Q: What does GGA-PBEsol give for rutile nickel fluoride [P42/mnm] (under biaxial strain of +1.2% in the (001) plane)?
A: The V/N is 11.0 A^3/atom.
When unstrained NiF2 (P42/mnm) is measured, the volume is 11.11 Å³/atom (diffraction).

Q: What does HSE06@PBE give for Cs4HgCdTe2 [R-3m] (-1% biaxial strain in the (0001) plane)?
A: The theoretical band-gap energy is 2.25 eV.

Task: estimate the GGA-PBEsol result for Ba2TiZrO6 [P4/mmm].
Answer: B_0 169 GPa

Task: estimate the MACE-MPA-0 (machine-learned potential) result for Al2Ga2NSb3 [P-4m2] (remark: doubtful: it relaxed to a cell whose proportions differ from the given one's by over 8%).
Answer: formation enthalpy 0.03 eV per atom

Task: estimate the PET-MAD-S 1.6 (machine-learned potential) result for a nanosheet of tungsten disulfide (remark: without LO-TO splitting).
Answer: highest optical phonon frequency at Γ 411 1/cm

Q: What does SevenNet-0 (machine-learned potential) give for tungsten molybdenum nitride (W2MoN3) [Imm2]?
A: The minimum optical phonon frequency ω_min at the Γ point (imaginary modes negative) is 64.35 1/cm.

Q: What does r²SCAN give for cubic K2SnBr6 [Fm-3m]?
A: The lattice parameter a is 10.63 Å, the density is 3.734 g/cm³, the nearest-neighbor distance averaged over all atoms is 2.870 Å, the shortest Br nearest-neighbour distance is 2.616 Å and the largest Br–ligand distance in the first coordination shell is 2.616 Å.
In experiments on it, a = 10.5 Å (J1_1 (K2PtCl6 type), diffraction). In experiments on K2SnBr6 (phase not stated), the density is 3.783 g/cm³.

Task: estimate the PET-OMat-S+D3(BJ) (machine-learned potential) result for Y4Sb2Te3 [P-43m].
Answer: V/N 39.1 A^3/atom

Q: What does DFT-LDA give for VTa3Si4 [Pmmm]?
A: The DOS within ~0.2 eV of E_F is 0.472 states/eV per atom.

Task: estimate the RPBE result for VN [P63/mmc] (+1% biaxial strain in the (0001) plane, other dimensions held).
Answer: DOS within ~0.2 eV of E_F 0.396 states/eV per atom and avg. Fermi velocity v_F 2.804 10⁵ m/s

Task: estimate the DFT-LDA result for Pt2VS3Se3 [P3m1] (in the unit cell of SnPt2S3Se3).
Answer: DOS within ~0.2 eV of E_F 0.354 states/eV per atom, degree of spin polarisation around E_F 75.84 % and largest on-site spin moment 1.492 μB

Q: What does MS2 give for matlockite-type neodymium oxychloride (under uniaxial strain of +1.5% in the [100] direction)?
A: The magnetic moment per atom is 1.00 μB per atom.

Q: What does GGA-PBEsol give for scandium copper indium oxide (ScCu3In2O6) [C2/m] (under biaxial strain of +1.6% in the (001) plane)?
A: The average electron effective mass is 0.65 m_0.

Task: estimate the GGA-PBEsol result for Nb3W3C5 [Cm].
Answer: DOS within ~0.4 eV of E_F 0.412 states/eV per atom

Task: estimate the GGA-PBE result for lanthanum yttrium oxide [P3m1].
Answer: V/N 15.2 A^3/atom

Task: estimate the DFT-LDA result for cobalt nickel germanide (CoNiGe2) [Pmc21] (under uniaxial strain of +1% in the [010] direction).
Answer: DOS within ~0.2 eV of E_F 0.342 states/eV per atom, strain energy E_s 0.640 meV atom⁻¹ and σ_uniaxial (tensile > 0) 1.544 GPa